DFT results

clinopyroxene MgGeO₃, P = 3 GPa | PBEsol+D3(BJ) | cell volume per atom: 10.6 Å^3/atom [observed: MgGeO3 (C2/c) at ambient pressure: volume = 10.88 Å³/atom (293 K, diffraction)]
hafnium zirconium tantalum nitride Hf₂ZrTaN₄ (No. 65) | PBEsol | cell volume per atom: 11.2 Å^3/atom